First-principles data

According to PET-OMat-S (machine-learned potential), Re6PbGeC2 in P4/mmm has a wavenumber of the lowest-lying optical phonon at the Brillouin zone centre (negative if imaginary) of -121.4 cm^-1.

At the DFT-PBEsol level, zinc-blende HgSe in F-43m (+4.5% biaxial strain in the (001) plane) (remark: without LO-TO splitting) shows a maximum zone-center phonon frequency (no LO-TO splitting) of 124 cm^-1. Measurements on unstrained HgSe (F-43m) find a highest zone-centre phonon of 133 cm⁻¹ (90 K, Raman scattering).

According to DFT (r2SCAN), PbSnSe2 in R-3m (+1.2% axial strain in the [11-20] direction) has an E(ε) − E(0) of 0.779 meV/atom and a uniaxial stress (+ tensile, − compressive) of 0.725 GPa.

According to PET-OMat-S+D3(BJ) (machine-learned potential), ordered In0.5Al0.25Ga0.25P0.75As0.25 in Amm2 has an enthalpy of formation of -0.29 eV atom⁻¹.